DFT results

We ran MACE-MPA-0 (machine-learned potential) on CdZrSi2O7 in C2, monoclinic (-1.5% strain applied along the [100] axis) and found that its atomic volume is 12.8 Å3/atom.
When Ba2SiO4 in P21/m (-1.2% biaxial strain in the (100) plane) is calculated with DFT-r2SCAN, the m_e* is 0.47 m_e.
When Cs2NiIClBr2 in Pm, monoclinic (at the lattice parameters of Cs2PtIClBr2) is calculated with DFT-r2SCAN, the bulk modulus is 9 GPa.
We ran OFR2 on Ca2ZrO4 in I4/mmm, tetragonal (at the lattice parameters of Ca2MoO4) and found that its theoretical band-gap energy is 3.74 eV.
We ran DFT (LDA) on Mg3PbH2 in Cmcm, orthorhombic and found that its density of states within about 0.4 eV of the Fermi energy is 0.128 states/eV per atom.
We ran DFT-PBEsol on Ba4AsS3 in Pm-3m, cubic (+3.6% equibiaxial strain in (111)) and found that its density of states within about 0.2 eV of the Fermi energy is 0.537 states/eV per atom, its strain energy per atom is 15.30 meV per atom and its mean in-plane stress σ_∥ (positive = tensile) is 2.045 GPa.
We ran DFT-HSE06 on YCuHf2N4 in Cmcm and found that its theoretical band-gap energy is 0.96 eV.
When Co4Ni in Immm, orthorhombic is calculated with vdW-DF-cx, the net spin moment is 1.39 μB/atom.
When C10H10Cl2CdN6O2 in P-1, triclinic (-1.2% equibiaxial strain in (001)) is calculated with rVV10 (remark: doubtful), the reciprocal of the direction-averaged inverse hole effective mass is 2.584 m_e.
We ran M11 on ScGe2SbTe5 in P3m1, trigonal (-2% equibiaxial strain in (0001)) and found that its theoretical band-gap energy is 3.76 eV.
When RbCr5S8 in C2/m, monoclinic (+1.5% equibiaxial strain in (001)) is calculated with DFT-r2SCAN, the atomic volume is 19.4 Å3/atom. In experiments on unstrained RbCr5S8 (C2/m), the volume is 18.40 Å³/atom (diffraction).
We ran r2SCAN+D3(BJ)-ATM on ordered Zr0.5Ti2.5C2 in P3m1, trigonal and found that its heat of formation is -0.84 eV per atom.
When CS2 in Cmce, orthorhombic (at 0.5 GPa) is calculated with r2SCAN+D3(BJ) (remark: doubtful), the m_e* is 1.35 m_e.
We ran HSE03 on Ni4Cu5Sn3 in P3m1, trigonal and found that its theoretical band-gap energy is 0.00 eV.
We ran MS2 on CaInSeS in R3m and found that its density of states within about 0.2 eV of the Fermi energy is 0.729 states/eV per atom and its mean carrier speed at the Fermi energy is 2.266 10⁵ m/s.
When SnZrV2Se8 in P2/m, monoclinic (at 1 GPa) is calculated with rev-vdW-DF2, the atomic volume is 22.3 Å3/atom.
When ordered Sn1.5Ge0.5N in P63/mmc, hexagonal is calculated with MACE-MPA-0 (machine-learned potential), the atomic volume is 17.9 Å3/atom.
We ran DFT-PBEsol on BaCdAsF in P4/nmm, tetragonal (+0.75% strain applied along the [001] axis) (remark: doubtful) and found that its static dielectric constant ε_0 is 19.4.
When MgIn2O4 in Cmce is calculated with SevenNet-0+D3(BJ) (machine-learned potential), the heat of formation is -1.88 eV per atom.
When UNiSb2 in P4/nmm, tetragonal is calculated with PBEsol+SOC (remark: not the ground state), the net spin moment is 0.32 μB/atom.
When Ti3Pt4Bi4 in I-42m, tetragonal is calculated with DFT-PBEsol (remark: doubtful: the gap is so narrow that the bands may be inverted), the reciprocal of the direction-averaged inverse hole effective mass is 0.557 m_e.
When Ge2SnSSe5 in Cm (on the lattice of Hf2SnSSe5) is calculated with HSE06+D3(BJ), the theoretical band-gap energy is 0.94 eV.
We ran r2SCAN+D3(BJ)-ATM on C12H8AgN5O3 in C2 and found that its heat of formation is -0.01 eV per atom.
When NbAlF3 in Pm-3m is calculated with DFT-PBEsol, the heat of formation is -1.46 eV per atom.
We ran DFT-PBEsol on CaBi2O6 in P-31m (remark: doubtful: two programs disagree under PBEsol) and found that its theoretical direct gap E_g,dir is 1.294 eV.
When Pb2CdSeO6 in Fm-3m, cubic is calculated with vdW-DF-cx, the atomic volume is 13.4 Å3/atom.
When K4Au2PBi in Amm2, orthorhombic (-2% strain applied along the [100] axis) is calculated with LAK (remark: doubtful), the reciprocal of the direction-averaged inverse hole effective mass is 1.287 m_e.
When PdNiSb4 in P4/mmm, tetragonal is calculated with DFT (LDA), the density of states within about 0.2 eV of the Fermi energy is 0.337 states/eV per atom.
We ran DFT-r2SCAN on BaPbSn2O6 in Amm2 (+1% biaxial strain in the (001) plane, other dimensions held) and found that its average nearest-neighbour interatomic distance is 2.186 Å, its shortest Ba nearest-neighbour distance is 2.834 Å and its largest Ba–ligand distance in the first coordination shell is 3.118 Å.
When Li2CsICl2 in I-42m, tetragonal is calculated with DFT-HSE06 (remark: doubtful), the reciprocal of the direction-averaged inverse hole effective mass is 3.778 m_e.
We ran DFT-PBEsol on Ga2AlNAs2 in P3m1, trigonal and found that its atomic volume is 18.7 Å3/atom.
We ran rev-vdW-DF2 on HoSCl in Pmmn, orthorhombic (+1.5% [001] uniaxial strain, lateral dimensions fixed) (remark: doubtful: the run may have ended in a false, metastable or unconverged electronic or spin state) and found that its theoretical band-gap energy is 0.00 eV.